Simulation summary

a gamma-TaNO(001) slab (12.8 Å film) was studied in DFT-PBEsol, where its calculated minimum vertical band gap equals 1.790 eV. In the lab, bulk TaNO (C2/m) shows a smallest direct gap of 2.59 eV (powder, optical).
Within DFT-HSE06, the (010) surface of In3Ga2PAs4 [Cm] (8.3 Å film) is found to have a calculated minimum vertical band gap of 1.734 eV.
tetragonal Ag1 Al1 Cd2 S4 [I-42m, tetragonal] was studied in DFT-HSE06, where its calculated minimum vertical band gap equals 2.496 eV.
a trigonal Ba1 Bi2 O6(11-20) slab [P-31m, trigonal] (8.4 Å film) was studied in N12-SX, where its calculated minimum vertical band gap equals 2.719 eV. In the lab, bulk Ba1 Bi2 O6 (PbSb2O6 type, P-31m) shows a band gap of 1.93 eV.